DFT results

compound & space group & system & method & electron affinity [eV] & measured \\
\hline
zinc-blende GaP & No. 216 & (110) surface, 5.8 Å thick film & PBE0@PBE & 4.40 & electron affinity = 3.74 eV ((110) face, photoemission ionisation energy less the band gap) \\